## ZrSSe (space group Pnma), (010) surface, t_film = 7.7 Å
revTPSS results
remark: doubtful: it includes the strain energy of another functional's geometry
surface energy: 0.73 J/m2

## Mn2Cr3AlSe8 (space group R-3m)
MS-PBEl results
remark: doubtful: it includes the strain energy of another functional's geometry
energy of formation: -0.74 eV/atom

## ordered CdSe0.5Te0.5 (space group Pmc21), (010) surface, t_film = 7.7 Å
r²SCAN results
ionization energy: 5.52 eV

## Sc4PdAg3 (space group P4/mmm), (110) surface, t_film = 9.4 Å
r²SCAN results
work function: 3.54 eV

## chalcopyrite BeGeN2
HSE12 results
calculated smallest direct gap: 4.939 eV
observed: BeGeN2 (Pmc21): band gap 4.9 eV (powder, diffuse reflectance)

## InGaP2 (space group R3m), neutral P-on-In antisite (site 1 of 4), 48-atom cell, from the pure elements
GAM results
remark: doubtful: it includes the strain energy of another functional's geometry
defect formation energy: 1.89 eV

## HgZn5S4Se2 (space group P3m1)
HSE12 results
calculated widest gap near the Fermi level: 2.149 eV
calculated gap between filled and empty levels: 2.149 eV

## CsRbH2Cl4 (space group I422), (100) surface, 7.2 Å film
HISS+SOC results
remark: doubtful: it includes the strain energy of another functional's geometry
surface energy: 0.05 J/m2